Simulation summary

DFT (r2SCAN) predicts that thallium manganese trifluoride (Pm-3m) (uniaxial [001] strain of +2.25%) has a density of 6.878 g/cm³, a mean distance to the nearest neighbour of 2.287 Å, a shortest distance from Tl to its first shell of neighbours of 2.971 Å, a longest distance from Tl to its first shell of neighbours of 3.015 Å and a mean transverse strain of -0.637 %. In the lab, unstrained TlMnF3 (cubic perovskite, Pm-3m) shows a density of 6.79 g/cm³.
DFT-LDA gives praseodymium cuprate (I4/mmm) a density of 7.827 g/cm³, a mean distance to the nearest neighbour of 2.138 Å, a lattice constant a of 3.870 Å, a lattice constant c of 11.60 Å and a mean distance from the Pr site to its 4 nearest neighbours of 2.291 Å. Experiment gives Pr2CuO4 (I4/mmm) a = 3.961, c = 12.22 Å (298 K, powder XRD).
DFT (PBE) predicts that CsLaBi intermetallic (I4/mmm) has a density of 5.620 g/cm³, a mean distance to the nearest neighbour of 3.634 Å, a lattice constant a of 5.286 Å, a lattice constant c of 20.34 Å and a mean distance from the Cs site to its 13 nearest neighbours of 4.399 Å.
DFT (PBEsol) predicts that SrGeP2 (P3m1) has a density of 3.318 g/cm³, a mean distance to the nearest neighbour of 2.432 Å, a lattice constant a of 4.070 Å, a lattice constant c of 7.752 Å and a mean distance from the Sr site to its 4 nearest neighbours of 2.866 Å.